| Formula | Symmetry | System | Method | Remark | Theoretical band gap [eV] | experiment |
|---|---|---|---|---|---|---|
| CrVB7C | Pm, monoclinic | under biaxial strain of +2.25% in the (001) plane, other dimensions fixed | r2SCAN meta-GGA | - | 0.0 | - |
| ordered PbS0.75Se0.25 | R-3m, rhombohedral | - | PW91 | - | 0.5 | - |
| AlIn2AsSb2 | I-4m2, tetragonal | - | WC | doubtful: the gap is so narrow that the bands may be crossed or inverted | 0.1 | - |
| NiAs2 | C2/c, monoclinic | - | HSE06 hybrid DFT | - | 1.2 | NiAs2 (β, rammelsbergite, marcasite type, Pnnm): band gap 0.05 eV (ceramic, approximate thermal gap from 400-500 K data, sintered sample, resistivity versus temperature) |
| 1T-SnS2 | - | +0.5% axial strain in the [1-100] direction | GW (G0W0 from PBE) | - | 2.0 | unstrained SnS2 (hexagonal, P-3m1): band gap 2.3 eV |
| AgNiAsBr | R3m | at 1.5 GPa | DFT (PBEsol) | - | 0.0 | - |
| Ag2PdAl | F-43m | - | r2SCAN meta-GGA | - | 0.0 | - |
| Al3In2ScN6 | P3m1, trigonal | - | DFT-LDA | - | 0.8 | - |
| MoSTe | P3m1, trigonal | - | PBE+rVV10L | - | 0.0 | - |
| TiSiC2 | P-4m2, tetragonal | - | B3LYP | - | 2.0 | - |
| NbTiN2 | P-6m2, hexagonal | pressure: 4 GPa | LDA+SOC | - | 0.0 | - |
| wurtzite MgTe | P63mc, hexagonal | biaxial ε_∥ = +0.8%, (11-20) plane | DFT-LDA | - | 2.1 | unstrained MgTe (β, wurtzite, P63mc): band gap 3.49 eV (direct) |
| WSSe | P-6m2, hexagonal | - | HSE06@PBE | - | 1.0 | WSSe (P3m1): optical gap 1.84 eV (film, 1 layer, photoluminescence band centre) |
| SnSi2Ge3 | Imm2, orthorhombic | biaxial ε_∥ = +1.2%, (001) plane | r2SCAN meta-GGA | - | 0.5 | - |
| wurtzite GaP | P63mc | - | DFT-LDA | - | 1.1 | GaP (P63mc): band gap 2.19 eV (nanostructure, film, 10 K, photoluminescence excitation) |
| CaCo2O4 | Cmcm | - | DFT (PBE) | doubtful: the gap is so narrow that the bands may be crossed or inverted | 0.1 | - |
| VAlSe4 | - | atomically thin sheet, biaxial strain ε_∥ = -0.75% | HSE06 hybrid DFT | doubtful: the step to a band edge, which was taken from another method's bands, may not hold here | 0.0 | - |
| Co5Fe2 | I4/mmm, tetragonal | biaxial ε_∥ = -1%, (001) plane | r2SCAN meta-GGA | - | 0.0 | - |
| NbTaO5 | P21/m, monoclinic | biaxial ε_∥ = -0.8%, (001) plane | DFT (PBEsol) | - | 2.0 | - |
| WSeTe | P3m1 | at 2 GPa | DFT (PBE) | - | 0.0 | - |
| hexagonal diamond Si | - | under biaxial strain of +3.6% in the (0001) plane, other dimensions fixed | GW (G0W0 from LDA) | - | 1.0 | unstrained Si (4-layer polytype, P63/mmc): band gap 1.2 eV (optical transmission) |
| Zn2MgO3 | C2, monoclinic | - | DFT (PBEsol) | - | 1.4 | Zn2MgO3 (alloy, P63mc): band gap 3.99 eV (film, optical transmission) |
| CuAuCs6O2 | P-6m2, hexagonal | - | LAK | - | 1.8 | - |
| TiO2 | Fm-3m, cubic | using the HfO2 cell parameters | GW (G0W0 from PBE) | - | 1.9 | TiO2 (TiO2(B)): band gap 3.0 eV (n-type) |